First-principles data

Crystal, Symmetry, observed, Functional, Atomic volume [Å³ per atom]
In3CrF6, "Pnnm, #58", -, r2SCAN+U, 17.9
Fe3Co2, R-3m, -, r²SCAN, 11.5
Ba6N3H2Br, "C2/m, #12", -, r²SCAN, 26.5
Ti2V4O9, P-3c1, -, r2SCAN+U, 10.3
rock-salt TiC, Fm-3m, volume = 10.13 Å³/atom (diffraction), PBEsol, 9.9
Mg2BiN, "Imma, #74", -, r2SCAN+rVV10, 18.2
Sr3Ni4Zn4, I-43m, -, r²SCAN, 19.4
titanium sesquioxide, "C2/c, #15", Ti2O3 (R-3c): volume = 10.44 Å³/atom (diffraction), r2SCAN+U, 10.8
rock-salt magnesium sulphide, -, volume = 17.61 Å³/atom (diffraction), r2SCAN+rVV10, 17.5
BaIn2C2, "P-3m1, #164", -, r²SCAN, 19.2
alpha-sodium manganese(III) oxide, "C2/m, #12", volume = 10.70 Å³/atom (diffraction), r²SCAN, 10.7
Co8Pt3, "I4/mmm, #139", -, r²SCAN, 12.2
CoV3O8, "Iba2, #45", -, r2SCAN+U, 12.3
Cu2TiTe3, "C2/m, #12", volume = 22.98 Å³/atom (diffraction), r2SCAN+rVV10, 23.1
Ba2Sr2As2O, "I4/mmm, #139", -, r²SCAN, 29.7
ScFe2Si2, "Pbcm, #57", volume = 13.44 Å³/atom (diffraction), r²SCAN, 13.2